DFT results

With r²SCAN, we obtain for Ba4 Ca2 Sr3 (space group C2/m, monoclinic) a cell parameter a of 19.82 Å, a unit-cell parameter b of 6.869 Å, a cell length c of 7.964 Å, a mass per unit volume of 2.923 g/cm³, a ⟨dNN⟩ of 4.107 Å and a β (conventional cell) of 110.8 deg. Calculations on a neutral Ga-on-Zn antisite in ZnGaNO (space group Pmc21) (32-atom cell) with r²SCAN yield an average outward breathing displacement of the defect's nearest neighbours of -0.088 Å and a greatest distance moved by any host atom of 0.098 Å. Calculations on a (1 1 0)-oriented Ba1 Cs1 H6 Ir1 surface (space group F4̄3m, cubic) (5.8 Å film) with PBEsol yield a theoretical energy band gap of 2.77 eV. Calculations on a (101̄1)-oriented Ag2 Ti1 surface (space group P6/mmm, hexagonal) (6.7 Å film) with rev-vdW-DF2 yield a DOS near EF (about ±0.2 eV) of 0.961 states/eV per atom. Calculations on a copper substitutional on nickel (Cu_{Ni}) in Co5 Ni1 S8 (space group F4̄3m, cubic) (1 in 4) with HSE06 (remark: doubtful: the cells may be in different spin or electronic states, so their differences needn't come from the stated change) yield an energy of substitution of -0.72 eV. With PBEsol, we obtain for a (1 1 0)-oriented Fe1 Hf5 Mn4 surface (space group P4/mmm, tetragonal) (8.8 Å film) a theoretical energy band gap of 0.00 eV. With r²SCAN, we obtain for a carbon substitutional on silicon (C_{Si}) (site 6 of 8) in Ge1 Si8 Sn3 (space group P3m1, trigonal) (1 in 24) a theoretical energy separation between the highest filled and lowest empty states of 0.000 eV. With r2SCAN+SOC, we obtain for a zirconium substitutional on tantalum (Zr_{Ta}) in Ge2 Ta1 Ti1 V2 (space group P4mm, tetragonal) (1 in 4) an energy of substitution of -0.81 eV. Calculations on a chlorine substitutional on oxygen (Cl_{O}) in Al1 B2 Lu1 O6 (space group R3̄, rhombohedral) (1 in 24) with PBE0-1/3 yield a theoretical energy separation between the highest filled and lowest empty states of 4.189 eV, a net μ_spin per cell of 1 μ_B and a largest single-site spin moment (m_max) of 0.180 μ_B. In the lab, As2S3 (P21/c) shows a band gap of 2.7 eV (monoclinic alpha (orpiment), optical absorption). Calculations on orpiment (arsenic trisulfide) (space group P2₁/c, monoclinic) with rVV10 yield a theoretical maximum bandgap in the neighbourhood of the Fermi energy of 1.604 eV and a theoretical energy separation between the highest filled and lowest empty states of 1.604 eV. With r2SCAN+D3(BJ)-ATM, we obtain for a (112̄0)-oriented Cs1 La1 Te2 surface (space group R3̄m, rhombohedral) (7.0 Å film) a theoretical energy band gap of 1.49 eV. With LDA, we obtain for a (112̄0)-oriented Cr1 Mo2 N4 V1 surface (space group P6̄m2, hexagonal) (6.9 Å film) a work function Φ of 4.56 eV. With vdW-DF-cx, we obtain for a sheet of GaS2 (space group P-1) (1 layer) a hole effective mass mh* harmonically averaged over directions of 1.996 m_0. With optB88-vdW, we obtain for a slab cut parallel to the (100) plane of Cu1 O2 Sr1 (about 9 Å thick, with Co for the outermost Cu) (remark: doubtful) a DOS spin polarization near EF of -53.00 %. With r2SCAN+D3(BJ), we obtain for N2 Sb1 Te2 (space group P1̄, triclinic) a DOS near EF (about ±0.4 eV) of 0.359 states/eV per atom. Calculations on a neutral In interstitial in Ba3In4Ge2 (space group C2/m) (27-atom cell) with HSE06 yield a DOS near EF (about ±0.4 eV) of 0.344 states/eV per atom. With r2SCAN+SOC, we obtain for Ba6 In1 Mg2 (space group Fmmm, orthorhombic) a DOS near EF (about ±0.2 eV) of 0.918 states/eV per atom. Calculations on the (11-20) surface of InSiO3 (space group P-31m) (7.1 Å film) with HSE06 yield an electron affinity (EA) of 4.20 eV. With PET-OMAD-S (machine-learned potential), we obtain for Br2 Cl1 In1 Sr1 (space group P2₁/m, monoclinic) a shear modulus (VRH average) of 6.61 GPa, a Hill Young's modulus EH of 17.37 GPa, a polycrystalline Poisson's ratio ν (Hill average) of 0.313, a polycrystalline P-wave velocity of 2.452 km/s, a polycrystalline shear wave velocity of 1.279 km/s and a ΘD (elastic) of 133.3 K. With r2SCAN+D3(BJ)-ATM, we obtain for a neutral aluminum antisite on the gallium site (Al_{Ga}) (next to 4 N) in Al1 Ga5 N4 P2 (space group R3, rhombohedral) (24-atom cell) a theoretical maximum bandgap in the neighbourhood of the Fermi energy of 0.988 eV and a theoretical energy separation between the highest filled and lowest empty states of 0.988 eV. Calculations on N8 U3 W1 (space group Pm3̄m, cubic) with PBEsol yield a hole effective mass mh* harmonically averaged over directions of 1.424 m_0, a shear modulus (VRH average) of 64.08 GPa, a Hill Young's modulus EH of 178.9 GPa, an ω_max(Γ) of the simulation cell of 719.2 cm^-1 and a polycrystalline Poisson's ratio ν (Hill average) of 0.396. Calculations on SrPtCuZn (space group R3m) with HSE12s (remark: doubtful) yield a DOS near EF (about ±0.4 eV) of 0.320 states/eV per atom. Calculations on Mo2 Ti1 (space group Fd3̄m, cubic) with r²SCAN yield a DOS near EF (about ±0.4 eV) of 0.615 states/eV per atom. Calculations on a neutral indium antisite on the strontium site (In_{Sr}) (13-fold site) in Ag1 In1 Sr6 (space group C2/m, monoclinic) (32-atom cell, from the pure elements) with vdW-DF3-opt1 (remark: doubtful: it includes the strain energy of another functional's geometry) yield a defect formation enthalpy ΔHf of 0.49 eV.